Within DFT-LDA, ordered Mg₀.₅Cd₀.₅S₀.₂₅Se₀.₇₅ (P3m1) is found to have a formation energy of -0.93 eV atom⁻¹.

I₂Sr (R3̄m) was studied in r2SCAN+rVV10, where its cell volume per atom equals 45.6 A^3/atom. Experiment gives I2Sr (Pbca) a volume of 41.18 Å³/atom (diffraction).

Within r2SCAN meta-GGA, TiPd2 (I4/mmm) is found to have a DOS near E_F (about ±0.2 eV) of 0.651 states/eV per atom and a mean Fermi speed of 3.382 10⁵ m/s.

Within PBEsol+SOC, Cs₃MnO₄ (I4̄2m) (in the unit cell of Cs₃ReO₄) is found to have a total magnetic moment per atom of 0.25 Bohr magnetons per atom.

GdO₄V (I4₁/amd) (uniaxially strained by -2.4% along [001]) was studied in DFT (PBEsol), where its calculated bandgap equals 2.94 eV.

Ge₂PdPtZr₂ (Pmc2₁) was studied in DFT (PBEsol), where its DOS near E_F (about ±0.4 eV) equals 0.297 states/eV per atom.

Within DFT (PBEsol), YPt2Ge2 (P4/nmm) (at 12 GPa) is found to have a DOS near E_F (about ±0.2 eV) of 0.407 states/eV per atom.

Within PET-OMat-S (machine-learned potential), Co₂Cr (Cm) (at a pressure of 12 GPa) is found to have a cell volume per atom of 10.2 A^3/atom.